## cubic In4Ag4Ti3Zr [P-43m]
PET-MAD-S 1.6 (machine-learned potential) results
bulk modulus: 87 GPa

## cubic Pb3ZnTe4 [P-43m]
HSE06 results
calculated band gap: 0.33 eV

## hexagonal ZnLiP [P6_3mc]
PBEsol results
volume: 14.7 Å³/atom
measured: ZnLiP (F-43m): volume 16.08 Å³/atom (diffraction)

## hexagonal RhBa [P6_3/mmc]
HSE03 results
lowest optical phonon at the zone centre (negative if imaginary): 35.70 cm⁻¹

## Be4IrAl [F-43m]
r2SCAN results
lowest optical phonon at the zone centre (negative if imaginary): 258.7 cm⁻¹
mean lattice thermal conductivity at 300 K: 29.74 W/(m K)
mean lattice thermal conductivity at 300 K with a single isotope of each element: 29.87 W/(m K)

## monoclinic VRbOCl4 [C2]
HSE06 results
bulk modulus: 6 GPa

## half-Heusler IrTiAs, +1% equibiaxial strain in (001), other strain components zero
PBEsol results
energy relative to the unstrained cell: 4.014 meV/atom
mean in-plane stress, positive in tension: 3.839 GPa

## rhombohedral Sc3YO6 [R-3]
r2SCAN results
remark: without LO-TO splitting
top optical phonon: 638 cm-1